With r²SCAN, we obtain for Sr₂Li₂IF₅ (space group P4/nmm, no. 129) a shear modulus of 19 GPa and a Young's modulus of 46 GPa.
With r²SCAN, we obtain for TaMn₂Cu₃Rb₆Se₄S₈ (space group Fddd, no. 70) a formation energy of -1.03 eV/atom.
Calculations on FeSiAsP (space group Pnma, no. 62) with G0W0 with spin-orbit coupling yield a calculated band gap of 0.56 eV.
Calculations on OsIr₅Ni₁₀Te₃₂ (space group C2, no. 5) with r²SCAN yield a formation energy of -0.24 eV/atom.
With optB86b-vdW, we obtain for BiGeTe3 (space group Cmc21) a volume of 34.0 Å³/atom.
In the lab, WSeS (P3m1) shows an optical gap of 1.89 eV (film, 1 layer, 4 K, reflectance contrast and photoluminescence). With HSE06+D3, we obtain for WSeS (space group P6₃mc, no. 186) a calculated band gap of 1.19 eV.
With GGA-PBEsol, we obtain for Ni4Ga2Ge5 (space group R-3m) a formation energy of -0.27 eV/atom.
With r²SCAN, we obtain for TiHgTeO₆ (space group P312, no. 149) a shear modulus of 29 GPa and a Young's modulus of 82 GPa.
Calculations on the (112̄0) face of nickeline (NiAs) (space group P6₃/mmc, no. 194) (no spin) with r²SCAN yield a work function of 4.96 eV.
Calculations on Os₂K₂O₉ (space group P1̄, no. 2) with r²SCAN+U yield a volume of 15.6 Å³/atom.
Calculations on Mg₃Lu₂O₆ (space group Cmc2₁, no. 36) with a search for hops corrected in HSE06 (with a learned potential, which alone relaxed some or all structures) yield a migration barrier for interstitial Cu along the easiest path, by HSE06 of 1.66 eV.
With GGA-PBEsol, we obtain for TiV2B4 (space group Immm) a net magnetic moment of 0.00 μB/atom.
With r²SCAN+U, we obtain for V₅Ca₃O₁₂ (space group R3̄c, no. 167) a bulk modulus of 134 GPa.
With r²SCAN, we obtain for Fe₂MnNb₂Si (space group Cmcm, no. 63) an energy above competing phases of 8 meV/atom and a states at Fermi level of 0.56 per eV per atom.
With r²SCAN, we obtain for the (221) face of Pd₂TiMg (space group Fm3̄m, no. 225) a surface energy of 1.54 J/m2.
With r²SCAN, we obtain for the (001) face of Sr₄ON (space group P2/m, no. 10) (remark: on (001), next to Sr) a barrier to splitting adsorbed NH3 in r2SCAN of 0.61 eV, a transition-state energy for splitting NH3 in r2SCAN of -0.19 eV and an energy of NH3's fragments side by side in r2SCAN of -2.25 eV.
Calculations on Cs₆ICl₅ (space group P4/mmm, no. 123) with evGW0 yield a calculated band gap of 6.64 eV.
With r²SCAN, we obtain for TaMo2Sn (space group P4/nmm) (no spin) a calculated band gap of 0.00 eV.
With r²SCAN+rVV10, we obtain for ZnMgO₂ (space group Pna2₁, no. 33) a bulk modulus of 139 GPa.
With r²SCAN, we obtain for the (0001) face of LiSbTeO₆ (space group P3̄1c, no. 163) (remark: may be polar) a surface energy of 0.84 J/m2.
With r²SCAN, we obtain for MgBa₂Te₃ (space group Pnma, no. 62) a density of 4.97 g/cm³, an energy above competing phases of 6 meV/atom and a cohesive energy of 3.86 eV/atom.
With r²SCAN+rVV10, we obtain for the (101) face of SnBa₂Se₃F₂ (space group Pnma, no. 62) a surface energy of 0.57 J/m2.
Calculations on Pb₂Tl₂Te₃ (space group R3̄m, no. 166) with r²SCAN yield a formation energy of -0.44 eV/atom.
Calculations on CsIr2Si2 (space group I4/mmm) with r²SCAN yield a formation energy of -0.50 eV/atom.